Calculated properties

HSE06 run on GeSb2STe3 [No. 160], atomically thin sheet, 1L finished: computed Eg (direct) = 0.677 eV
PBEsol+D3 run on MgCd2SeTe2 [No. 156], (11-20)-oriented surface, 4.5-Å-thick slab finished: computed Eg (direct) = 2.480 eV
r2SCAN run on InGaAlAs3 [No. 44], (010)-oriented surface, 10.4-Å-thick slab finished: computed Eg (direct) = 1.312 eV
LDA run on As4S3Se3 [No. 8], atomically thin sheet, 1L finished: computed Eg (direct) = 1.061 eV
PBE+D3(BJ) run on In2Te5 [No. 36], atomically thin sheet, number of layers: 2 finished: computed Eg (direct) = 1.047 eV
LDA run on LuScO3 [No. 156] finished: computed Eg (direct) = 4.270 eV
HSE06@PBE run on tetradymite-type Bi2Se2Te finished: computed Eg (direct) = 0.947 eV [measured: Bi2Se2Te (alloy, R-3m): band gap = 0.25 eV (ARPES at 10-80 K)]
HSE06+D3(BJ) run on InSe [No. 160], atomically thin sheet, 1L finished: computed Eg (direct) = 2.548 eV [measured: bulk InSe (rhombohedral, R3m): smallest direct gap = 1.35 eV]
PBE run on Si2GeSn [P3m1], (11-20) surface, 8.1 Å film, hydrogen-capped finished: computed Eg (direct) = 1.623 eV
PBE0@PBE run on HfZr2Se6 [P-31m], sheet, 1 layer finished: computed Eg (direct) = 2.872 eV
PBEsol run on CaF2 [No. 225], (111)-oriented surface, 9.4-Å-thick slab finished: computed Eg (direct) = 6.988 eV [measured: bulk CaF2 (fluorite, Fm-3m): smallest direct gap = 11.7 eV (single crystal, Γ15-Γ1 interband transition, above exciton peak, reflection spectra)]
HSE06@PBE run on Re3S4Cl [P-1], sheet, 2 layers finished: computed Eg (direct) = 2.163 eV